Q: What does DFT-r2SCAN give for RuMo₃CN [No. 44]?
A: The cell volume per atom is 12.1 A^3/atom.

Task: estimate the HISS result for NbNi4 [I4/m].
Answer: cell volume per atom 11.5 A^3/atom

Task: estimate the PET-OMAD-S (machine-learned potential) result for Al₃BP₃Sb [No. 156] (remark: without LO-TO splitting).
Answer: maximum zone-center phonon frequency (no LO-TO splitting) 604 cm^-1

Q: What does DD-r2SCANH give for BaAl2Po4 [I422]?
A: The calculated energy gap is 1.95 eV.

Q: What does PBEsol+DMFT give for Nb2Al [Fmmm]?
A: The largest persistent d-electron local moment in the paramagnet is 0.038 μ_B, the highest instantaneous on-site magnetic moment of the d electrons is 1.732 μ_B and the quasiparticle mass renormalization is 1.102.

Task: estimate the PET-OMat-S (machine-learned potential) result for In2Ga3NAs4 [R3m] (+1% biaxial strain in the (0001) plane).
Answer: energy difference ΔE with respect to the unstrained lattice 1.926 meV per atom and ⟨σ∥⟩ (tension positive) 1.285 GPa

Task: estimate the EV93 result for PbMgCd₂TeSSe₂ [No. 1].
Answer: conduction-band effective mass 0.35 m_e

Q: What does DFT (LDA) give for zinc-blende ZnSe (remark: without LO-TO splitting)?
A: The maximum zone-center phonon frequency (no LO-TO splitting) is 220 cm^-1.
Measurements on it find a highest zone-centre phonon of 205 cm⁻¹ (zinc blende, powder, 300 K, Raman scattering).

Task: estimate the PET-OMat-S (machine-learned potential) result for NbW3TiC5 [P3m1].
Answer: elastic constant C44 112.5 GPa, Poisson's ratio from the Hill-averaged bulk and shear moduli 0.274, polycrystalline longitudinal sound velocity 6.821 km s⁻¹, transverse elastic wave velocity in the polycrystal 3.808 km s⁻¹ and Debye temperature (elastic) 571.0 K

Task: estimate the DFT-PBEsol result for Mg₃SnS₄ [No. 123] (strained +3.6% in shear between [100] and [001]) (remark: without LO-TO splitting).
Answer: maximum zone-center phonon frequency (no LO-TO splitting) 304 cm^-1

Q: What does DFT-HSE06 give for Na2YScSe4 [P2/m]?
A: The bulk elastic modulus is 43 GPa.

Task: estimate the MACE-MPA-0 (machine-learned potential) result for tin disulfide [No. 60] (remark: without LO-TO splitting).
Answer: maximum zone-center phonon frequency (no LO-TO splitting) 298 cm^-1
Experiment gives SnS2 (P-3m1) a highest zone-centre phonon of 339 cm⁻¹ (single crystal, room-temperature far-infrared reflectivity).

Task: estimate the DFT-HSE06 result for InGaPSb [Pmm2] (+3% uniaxial strain along [100], other dimensions held).
Answer: calculated energy gap 0.51 eV

Task: estimate the DFT-PBEsol result for CuAgHgSnS4 [I-4] (+2.25% biaxial strain in the (001) plane, other dimensions held) (remark: without LO-TO splitting).
Answer: maximum zone-center phonon frequency (no LO-TO splitting) 307 cm^-1

Q: What does DFT (LDA) give for TiFe₂Sn [No. 225] (in the unit cell of TiRu₂Sn) (remark: doubtful; without LO-TO splitting)?
A: The maximum zone-center phonon frequency (no LO-TO splitting) is 210 cm^-1.

Q: What does DFT-r2SCAN give for gamma-iron disilicide (ε_biax = -0.5% in the (111) plane)?
A: The calculated energy gap is 0.00 eV.
Experimentally, unstrained FeSi2 (β, Cmce) has a band gap of 0.86 eV (quasidirect).

Task: estimate the DFT-PBEsol result for ordered Mg₀.₂₅Zn₀.₇₅Te [No. 111] (in the unit cell of MnZn₃Te₄).
Answer: highest zone-center phonon frequency of the computed cell 288.2 cm^-1

Task: estimate the r2SCAN+rVV10 result for L12 MnNi₃ [No. 221] (under uniaxial strain of +1% in the [001] direction).
Answer: density of states within about 0.2 eV of the Fermi energy 0.486 states/eV per atom, average vF 4.659 10⁵ m/s, spin polarization ratio near the Fermi energy -26.35 %, largest single-site spin moment (m_max) 3.603 μ_B, energy difference ΔE with respect to the unstrained lattice 0.584 meV per atom and uniaxial stress (tension positive) 1.761 GPa
In the lab, unstrained MnNi3 (Pm-3m) shows an ordered moment of 3.5 μB (for Mn, neutron diffraction).

Task: estimate the r2SCAN+rVV10 result for FeIrCu₂ [No. 99] (remark: not the ground state).
Answer: net spin moment 0.79 Bohr magnetons per atom

Q: What does DFT-r2SCAN give for calcium zinc oxysulfide [No. 186] (under uniaxial strain of +1.5% in the [112̄0] direction)?
A: The cell volume per atom is 17.4 A^3/atom.

Q: What does DFT-PBEsol give for ordered Hf₀.₇₅Ti₀.₂₅C [No. 47]?
A: The Debye temperature (elastic) is 591.9 K.

Q: What does DFT-PBEsol give for Hf₃ZrO [No. 221]?
A: The cell volume per atom is 17.8 A^3/atom.

Q: What does MACE-MPA-0 (machine-learned potential) give for Ti₄CuAl₃ [No. 123]?
A: The formation energy is -0.33 eV/atom.

Q: What does DFT-HSE06 give for V₂GaC [No. 194] (ε_biax = +1.5% in the (0001) plane)?
A: The cell volume per atom is 11.8 A^3/atom.

Task: estimate the PET-OMAD-S (machine-learned potential) result for TiPdSi [Pnma].
Answer: bulk elastic modulus 166 GPa

Q: What does r2SCAN+D3(BJ) give for ilmenite-type zinc metagermanate [No. 148] (ε_biax = -1.5% in the (112̄0) plane)?
A: The orientationally averaged electronic relative permittivity εr,∞ is 3.986 and the static refractive index n(0) averaged over directions is 1.997.

Q: What does DFT-r2SCAN give for AgCuCdGeSe₂S₂ [No. 5]?
A: The orientationally averaged effective hole mass (harmonic average) is 0.247 m_e, the highest zone-center phonon frequency of the computed cell is 341.3 cm^-1 and the mixing energy relative to AgCuCdGeSe₄ and AgCuCdGeS₄ in the I4̄ structure is 5.232 meV per atom.

Q: What does DFT-HSE06 give for IrRhAl₄ [No. 12]?
A: The bulk elastic modulus is 186 GPa.

Q: What does DFT-PBEsol give for β-Ga2Se3 [Cc] (+3% biaxial strain in the (010) plane)?
A: The energy difference ΔE with respect to the unstrained lattice is 10.70 meV per atom and the ⟨σ∥⟩ (tension positive) is 2.231 GPa.

Task: estimate the DFT-HSE06 result for Sr₂CrNbO₆ [No. 12] (under uniaxial strain of +3% in the [010] direction) (remark: not the ground state).
Answer: net spin moment 0.30 Bohr magnetons per atom

Task: estimate the PET-OMat-S (machine-learned potential) result for BaSrSbI [R3m].
Answer: VRH shear modulus G 10.86 GPa, isotropic Young's modulus in the Voigt–Reuss–Hill (VRH) scheme 27.49 GPa, elastic constant C11 38.96 GPa, elastic constant C12 13.35 GPa, elastic constant C13 12.20 GPa and elastic constant C33 26.19 GPa

Q: What does DFT-PBEsol give for ordered PbSe₀.₂₅Te₀.₇₅ [No. 65]?
A: The cell volume per atom is 32.2 A^3/atom.